DFT results

Ba2 Sn2 Zn1 [C2/m, no. 12] / r²SCAN / cell volume per atom: 34.8 Å³ per atom
Ag2 Al2 Ca1 Mg1 [P-3m1, no. 164] / r²SCAN / cell volume per atom: 20.9 Å³ per atom
W6MoCr [Cmmm] / r²SCAN / cell volume per atom: 15.4 Å³ per atom
Cs1 F7 K2 Mg2 [I4/mmm, no. 139] / r²SCAN / cell volume per atom: 14.9 Å³ per atom
C$_{6}$H$_{7}$IN$_{2}$S [P-1, no. 2] / r²SCAN+rVV10 / cell volume per atom: 12.1 Å³ per atom; vs lab value: volume = 12.66 Å³/atom (296 K, diffraction)
ordered Hf$_{0.5}$Zr$_{0.5}$Ir$_{2}$Zn [P4/mmm, no. 123] / r²SCAN / cell volume per atom: 15.5 Å³ per atom
B3 Fe1 Ti1 [Cmcm, no. 63] / r²SCAN / cell volume per atom: 8.4 Å³ per atom
Sb2 Y1 [C2/m, no. 12] / r²SCAN+rVV10 / cell volume per atom: 27.6 Å³ per atom